Simulation summary

At the optB88-vdW level, alpha-SnO (P4/nmm) (+2.4% biaxial strain in the (001) plane) shows an energy relative to the unstrained structure of 9.274 meV/atom and a mean in-plane stress (negative in compression) of 3.105 GPa. According to PBE, a two-dimensional crystal of indium(II) selenide (InSe) (+2% uniaxial strain along a shortest lattice vector) has a harmonic mean of the directional hole effective masses of 0.689 m_e, an energy relative to the unstrained structure of 1.947 meV/atom and a 2D uniaxial stress σ (positive in tension) of 0.525 N/m. At the PBE0 level, titanium(IV) oxide (TiO2) (P3_121, no. 152) (-0.5% uniaxial strain along [11-20]) shows a theoretical smallest valence-to-conduction band gap at the same k-point of 5.932 eV. As measured, unstrained TiO2 (anatase, I41/amd) has a smallest direct gap of 3.5 eV. According to PBEsol, Fe2AlO4 spinel (Fd-3m) (+2.4% shear strain between [001] and [110]) has a net spin moment of 1.29 μB/atom. According to LDA, ordered InTe0.5Se0.25S0.25 (P3m1, no. 156) has a lowest optical phonon frequency at Γ (imaginary shown as negative) of 19.10 1/cm. According to PBE+U, Na4MgNi3F12 (Cmmm, no. 65) has an enthalpy of formation of -2.79 eV/atom. At the GFN1-xTB (tight binding) level, Si5C3 (Pm, no. 6) (-1% uniaxial strain along [100]) shows a cell volume per atom of 13.7 Å³/atom. At the r2SCAN level, HfWCSi (R3m) shows an enthalpy of formation of -0.32 eV/atom. At the vdW-DF-cx level, Co2NiAl (Fm-3m) (at 6 GPa) shows a near-Fermi-level density of states (DOS, window half-width ≈ 0.2 eV) of 0.925 states/eV per atom, a mean Fermi speed of 2.027 10⁵ m/s, a spin polarisation in the vicinity of the Fermi level of -56.77 % and a maximum spin magnetic moment on a single atom of 0.892 μ_B. According to LDA, 1T-titanium(IV) selenide (P-3m1, no. 164) (+1.5% biaxial strain in the (0001) plane, other dimensions held) (remark: without LO-TO splitting) has a top zone-centre optical mode of 303 1/cm. According to LAK, CrTaN2 (P4/mmm) (remark: doubtful: it includes the strain energy of another functional's geometry) has an enthalpy of formation of -0.84 eV/atom. At the PBE level, Nb3W2Mo (P3m1, no. 156) (-0.8% uniaxial strain along [11-20]) shows a theoretical band gap of 0.00 eV. At the PBE level, Co3NiSi4 (R3, no. 146) (-1.5% uniaxial strain along [1-100]) shows a near-Fermi-level density of states (DOS, window half-width ≈ 0.2 eV) of 0.403 states/eV per atom, an energy relative to the unstrained structure of 2.294 meV/atom and an axial stress under uniaxial loading (tensile positive) of -4.451 GPa. At the PET-OMat-S (machine-learned potential) level, CoPtNi6 (Fm-3m, no. 225) shows a longitudinal wave velocity of the polycrystalline aggregate of 5.455 km/s, an aggregate shear-wave velocity V_S of 2.948 km/s and an elastic Debye temperature θ_D of 433.9 K. At the r2SCAN level, TaTiWMo (Pmmn, no. 59) (+3% uniaxial strain along [100], other dimensions held) shows a mean NN distance of 2.742 Å, a distance from tantalum to the closest atom in its first coordination shell of 2.766 Å and a first-shell Ta bond distance (max.) of 2.829 Å. According to PBE+D3, ordered Ga0.4Al0.6P0.6As0.4 (Cm, no. 8) (-1.5% biaxial strain in the (100) plane) has a harmonic mean of the directional hole effective masses of 0.246 m_e. According to PBE+D4, InBNSb (P3m1, no. 156) has an enthalpy of formation of 0.12 eV/atom. At the r2SCAN+D3(BJ) level, disodium peroxide (NaO) (Immm, no. 71) shows an electron band mass of 0.75 m_e. According to LAK, wurtzite GaAs (P63mc) has a K_0 of 66 GPa. As measured, GaAs (F-43m) has a bulk modulus of 76 GPa (polycrystal, 298 K). At the PBE0 level, bixbyite lutetium sesquioxide shows a theoretical band gap of 6.13 eV. Experiment gives Lu2O3 (Ia-3) a band gap of 5.5 eV. At the EAM (force field) level, B2 TiCu (started as CsCl type) shows a cell volume per atom of 14.7 Å³/atom. In experiments on TiCu (P4/mmm), the volume is 14.08 Å³/atom (diffraction). According to r2SCAN+rVV10, Mo3TaS8 (P-6m2, no. 187) (remark: doubtful: it includes the strain energy of another functional's geometry) has an enthalpy of formation of -1.09 eV/atom. According to rigid-ion Morse (force field), ordered Ba0.5Sr0.5TiO3 (Pmm2, no. 25) (remark: doubtful) has a cell volume per atom of 12.4 Å³/atom. At the PBEsol level, HfZrO4 (P-4m2) (remark: doubtful) shows a harmonic mean of the directional hole effective masses of 1.554 m_e.